Simulation summary

DFT (PBE) run on ordered CsSn2Cl2.5Br2.5 (Cm), -2.4% uniaxial strain along [100] finished: E_strain = 1.085 meV/atom, uniaxial stress (tension positive) = -0.308 GPa
DFT (PBEsol) run on CrMnPSb (P3m1) finished: N(E) within ~0.2 eV of E_F = 0.844 states/eV per atom, Fermi-surface average of v_F = 2.561 10⁵ m/s, spin polarisation near the Fermi level = 1.87 %, maximum atom-resolved spin moment = 2.354 Bohr magnetons
DFT (PBE) run on In6N5As (Cm) finished: N(E) within ~0.4 eV of E_F = 0.070 states/eV per atom
PBE+D3(BJ) run on ordered W0.5Mo0.5S2 (P-6m2), +2.25% biaxial strain in the (0001) plane finished: ε_s = 13
PET-OMat-S (machine-learned potential) run on Mn2FeCo (Pmm2) finished: ΔH_f = 0.0 eV per atom
DFT (PBE) run on ordered Zr0.5Ti0.5SnS4, 2D slab, -1.5% biaxial strain in its plane finished: ionization potential = 6.4 eV
DFT (PBEsol) run on ordered LuIn0.5Ga0.5O3 (P-6m2) (remark: doubtful) finished: c = 11.88 Å, average of the 6 shortest interatomic distances from the Lu site = 2.252 Å
DFT (PBE) run on rutile SnO2 (P42/mnm) finished: crystallographic density D_x = 6.680 g/cm^3, average nearest-neighbor distance = 2.084 Å, cell parameter a = 4.816 Å, c = 3.230 Å, average of the 6 shortest interatomic distances from the Sn site = 2.086 Å; vs observed: density 6.99 g/cm³ (cassiterite, pure material), a = 4.74, c = 3.187 Å (powder, room-temperature XRD)
DFT-LDA run on Ca2AlTaO6 (P4/mmm) finished: wavenumber of the lowest-lying optical phonon at the Brillouin zone centre (negative if imaginary) = -126.1 1/cm, average ε_∞ = 4.595
DFT (PBEsol) run on Cr3Si-type V3As, +1% biaxial strain in the (110) plane finished: crystallographic density D_x = 7.307 g/cm^3, average nearest-neighbor distance = 2.407 Å, distance from arsenic to the closest atom in its first coordination shell = 2.604 Å, maximum distance from As to its first-shell neighbors = 2.635 Å, lattice strain perpendicular to the (110) planes = -0.743 %
MACE-MPA-0 (machine-learned potential) run on Ca3SbPO8 (R3m) finished: cell volume per atom = 14 Å3/atom
rev-vdW-DF2 run on CaHfAu2Sn4 (P4/mmm) (remark: without LO-TO splitting) finished: highest phonon wavenumber at q = 0 (without LO–TO splitting) = 192 1/cm
rev-vdW-DF2 run on AlB2-type HfB2 (P6/mmm) finished: wavenumber of the lowest-lying optical phonon at the Brillouin zone centre (negative if imaginary) = 441.5 1/cm
PBE+U run on NiZnSn2O6 (R3) finished: cell volume per atom = 12 Å3/atom
PBE+D3(BJ) run on SnZrGe2S8 (Pmm2) finished: crystallographic density D_x = 3.965 g/cm^3, average nearest-neighbor distance = 2.424 Å, cell parameter a = 3.516 Å, unit-cell parameter b = 5.015 Å, c = 14.53 Å, average S-site bond length (first coordination sphere) = 2.474 Å
DFT (PBEsol) run on GaAlO3 (P21), -0.75% uniaxial strain along [100] finished: maximum distance from O to its first-shell neighbors = 1.896 Å, mean ε_trans = 0.137 %
GFN1-xTB (tight binding) run on 3R-MoS2, +3.6% uniaxial strain along [11-20], other dimensions held (remark: doubtful: it relaxed to a cell whose proportions differ from the given one's by over 8%) finished: E_strain = 9.998 meV/atom, uniaxial stress (tension positive) = 4.797 GPa
LDA (VWN) run on In2BSb3 (Imm2) finished: calculated bandgap = 0.0 eV
DFT (PBEsol) run on ordered Cd0.75Zn0.25Se (P-43m) finished: cell volume per atom = 27 Å3/atom
DFT (PBE) run on ordered Cr5InSn0.5Ge1.5 (Fmm2) finished: maximum atom-resolved spin moment = 2.690 Bohr magnetons
CHGNet 0.3.0 (machine-learned potential) run on Nb6AsP5 (C2), +2% uniaxial strain along [100] finished: cell volume per atom = 16 Å3/atom
DFT (PBEsol) run on ordered YSc0.5In0.5N2 (P2/m), -2.4% biaxial strain in the (001) plane, other dimensions held (remark: doubtful) finished: ε_s = 49
DFT-LDA run on PbSe, 2D slab, +2% biaxial strain in its plane finished: conduction-band effective mass = 0.11 m_e
r2SCAN meta-GGA run on CrFeN2 (P-4m2), on the lattice of VFeN2 finished: magnetic moment per atom = 0.5 Bohr magnetons per atom
r2SCAN meta-GGA run on BN, sheet, +2.4% biaxial strain in its plane finished: wavenumber of the lowest-lying optical phonon at the Brillouin zone centre (negative if imaginary) = 832.4 1/cm
r2SCAN meta-GGA run on ordered Cd0.5Hg0.5Se0.5Te0.5 (R3m), +1% uniaxial strain along [0001] finished: E_strain = 0.547 meV/atom, uniaxial stress (tension positive) = 0.545 GPa
DFT (PBEsol) run on ordered Hf0.5Zr0.5O2 (Pc), -0.8% biaxial strain in the (001) plane finished: wavenumber of the lowest-lying optical phonon at the Brillouin zone centre (negative if imaginary) = 130.2 1/cm
Stillinger-Weber (force field) run on ordered Cd0.5Zn0.5S (P3m1) (remark: without LO-TO splitting) finished: highest phonon wavenumber at q = 0 (without LO–TO splitting) = 448 1/cm
SevenNet-0 (machine-learned potential) run on rock-salt LaS finished: ω_max(Γ) of the simulation cell = 267.9 1/cm
DFT (PBE) run on Ba3SnTi2O9 (P4/mmm), at 4 GPa finished: calculated bandgap = 1.9 eV
DFT (PBEsol) run on ordered In0.5Al0.5Sb (Cm), +2% uniaxial strain along [001] finished: cell parameter a = 16.52 Å, unit-cell parameter b = 4.455 Å, c = 10.88 Å, crystallographic density D_x = 4.990 g/cm^3, average nearest-neighbor distance = 2.713 Å, distance from antimony to the closest atom in its first coordination shell = 2.650 Å
DFT (PBEsol) run on RuNiAl2 (P4/mmm), +1.6% biaxial strain in the (001) plane, other dimensions held (remark: without LO-TO splitting) finished: highest phonon wavenumber at q = 0 (without LO–TO splitting) = 383 1/cm